Calculated properties

- Co2AuCuSn4 (space group P-3m1), (10-10) surface, 10.5 Å film: EV93 DOS within ~0.2 eV of E_F 0.748 states/eV per atom
- MnFeRh4Al2 (space group P4/mmm), Mg substituting for Mn, 1 in 4: PBEsol+DMFT largest long-lived d-shell local moment in the paramagnetic state 3.943 μB, highest instantaneous on-site magnetic moment of the d electrons 4.053 μB
- Au3Ag3Ga (space group P63/m, no. 176), point defect Ge_Ga, 1 in 4: r²SCAN+SOC DOS within ~0.4 eV of E_F 0.284 states/eV per atom
- (010)-oriented Ir2Al8Ge surface (space group C2/m, no. 12), 14.2 Å film: SevenNet-l3i5 (machine-learned potential) specific surface energy 1.2 J/m2
- TiMo5Al2 (space group P-4m2, no. 115), point defect Cd_Al, 1 in 8: HSE (remark: doubtful: it includes the strain energy of another functional's geometry) energy of substitution 2.6 eV
- (100)-oriented YCu4Zn2 surface (space group I4/mmm, no. 139), 15.9 Å film: GGA-PBEsol specific surface energy 1.6 J/m2
- Zr2Co2Al (space group Immm), (010) surface, 15.6 Å film: HSE DOS within ~0.2 eV of E_F 0.474 states/eV per atom
- ordered Ti2Mo0.5W0.5P2 (space group P4/m, no. 83): r²SCAN bulk elastic modulus 184 GPa
- Mn2ZnC (space group R-3m), N substituting for C, 1 in 7: GGA-PBEsol (remark: doubtful) total magnetization of the cell 26.78 μB
- (100)-oriented Cs2MgBr4 surface (space group I4/mmm, no. 139), 13.4 Å film: GGA-PBEsol ionisation energy 5.5 eV
- (110)-oriented Ra2LuMoO6 surface (space group Fm-3m, no. 225), 11.8 Å film: MGGAC electron work function 2.7 eV
- (10-10)-oriented CoPd surface (space group P-3m1, no. 164), 9.1 Å film: r²SCAN DOS within ~0.2 eV of E_F 0.993 states/eV per atom, spin polarization ratio near the Fermi energy -61.21 %, maximum spin magnetic moment on a single atom 2.164 μB
- Mn2IrPtSn2 (space group P-4m2): TM DOS within ~0.4 eV of E_F 0.712 states/eV per atom, spin polarization ratio near the Fermi energy -23.11 %, maximum spin magnetic moment on a single atom 3.670 μB [experiment: MnPt0.5Ir0.5Sn (alloy, cubic half-Heusler, F-43m): ordered moment = 3.17 μB (for Mn, 2 K, powder neutron diffraction)]
- Tl4ZrSe4 (space group C2/m, no. 12), ultrathin sheet, 2 layers: r²SCAN+rVV10 ionisation energy 4.6 eV
- MgLaSn (space group P63/mmc, no. 194): optB88-vdW DOS within ~0.4 eV of E_F 0.343 states/eV per atom
- ScPd7P2 (space group I4/mmm, no. 139), neutral point defect P_Pd (11-fold site), 30-atom cell, from the pure elements: GGA-PBEsol formation energy E_f 1.6 eV